{"formula": "SrPbBr4", "sg": "C2/m", "xc": "rVV10", "volume [Å³/atom]": 35.9}
{"formula": "KGaO2", "sg": "P-3m1", "xc": "PET-MAD-S 1.6 (machine-learned potential)", "volume [Å³/atom]": 12.2, "expt.": "KGaO2 (Pbca): volume 15.07 Å³/atom (diffraction)"}
{"formula": "Ta₂Pt₃", "sg": "I4/mmm, no. 139", "xc": "vdW-DF3-opt2", "volume [Å³/atom]": 16.0}
{"formula": "corundum-type manganic oxide", "sg": "R-3c, no. 167", "xc": "r2SCAN meta-GGA", "volume [Å³/atom]": 10.1, "expt.": "Mn2O3 (Ia-3): volume 10.44 Å³/atom (diffraction)"}
{"formula": "Y₂Au₂Al", "sg": "Cmmm, no. 65", "xc": "GGA-PBEsol", "volume [Å³/atom]": 21.9}
{"formula": "CoAlGe", "sg": "P4/nmm, no. 129", "case": "(110) biaxial strain, ε = -1%", "xc": "OFR2", "volume [Å³/atom]": 13.7}
{"formula": "Cs₂Y₂S₃Te", "sg": "P3m1, no. 156", "case": "(0001) biaxial strain, ε = -3%", "xc": "MACE-MPA-0 (machine-learned potential)", "volume [Å³/atom]": 30.4}
{"formula": "Ba₈Sb₃P", "sg": "Amm2, no. 38", "xc": "r2SCAN meta-GGA", "volume [Å³/atom]": 41.7}